Simulation summary

According to MACE-MPA-0 (machine-learned potential), L12 CuNi₃ has a minimum optical phonon frequency ω_min at the Γ point (imaginary modes negative) of 176.4 cm-1.
At the B3LYP level, Sc₂GeHfO₇ [No. 8] (ε_biax = +2% in the (001) plane) shows a calculated bandgap energy of 6.46 eV.
According to r²SCAN, lithium ditungstate (Li₂W₂O₇) [No. 2] (ε_biax = +2% in the (001) plane) has a longest O–X distance (X = first-shell neighbor) of 2.157 Å and an out-of-plane strain normal to (001) of -1.965 %.
At the GGA-PBEsol level, perovskite-type Mn₄C [No. 221] (using the Mn₄N cell parameters) (remark: doubtful: the run may have ended in a false, metastable or unconverged electronic or spin state) shows an electronic density of states near the Fermi level (within about 0.2 eV) of 1.299 states/eV per atom and a maximum local spin moment of 0.000 Bohr magnetons.
According to GGA-PBE, ZrNb₃Si₄ [No. 6] has an electronic density of states near the Fermi level (within about 0.2 eV) of 0.563 states/eV per atom.
At the PBE+D3 level, ordered Mg₀.₅Zn₀.₅Se [No. 156] (P3m1 site ordering, fraction of unlike pairs = 50%) (remark: doubtful: it includes the strain energy of another functional's geometry) shows a total energy with respect to the P3m1 configuration with 38% unlike-atom pairs of 1.900 meV per atom.
According to GGA-PBE, HfZrO4 [P21/m] has a minimum first-shell distance around Hf of 2.077 Å and a longest Hf–X distance (X = first-shell neighbor) of 2.082 Å.
According to GGA-PBE, Be₃SbBi [No. 25] has a mass per unit volume of 5.967 g/cm3, a mean nearest-neighbour distance of 2.507 Å, an a of 4.038 Å, a b-axis lattice constant of 4.061 Å, a cell parameter along the c axis of 6.072 Å and an average nearest-neighbor distance at the 6-coordinate Sb site of 2.509 Å.
At the GGA-PBEsol level, SnPbSi₆ [No. 111] shows a volume of 24.0 Å³ per atom.
At the GGA-PBEsol level, MgHgSeTe [R3m] (-4.5% uniaxial strain along [1-100], other dimensions held) shows an energy difference ΔE with respect to the unstrained lattice of 13.68 meV per atom and a uniaxial tensile stress (negative in compression) of -3.215 GPa.
According to PBE0@PBE, wurtzite zinc telluride [No. 186] (+3% biaxial strain parallel to (0001), zero out-of-plane strain) has a calculated direct band gap of 2.637 eV. Experiment gives ZnTe (P63mc) a band gap of 2.3 eV (nanostructure, micro-photoluminescence of single nanowires at room temperature).
At the PBE+D3(BJ) level, NaH2N [P42/ncm] shows a formation enthalpy of -0.42 eV atom⁻¹. In experiments on NaH2N (Fddd), the formation enthalpy is -123.8 kJ/mol (298.15 K).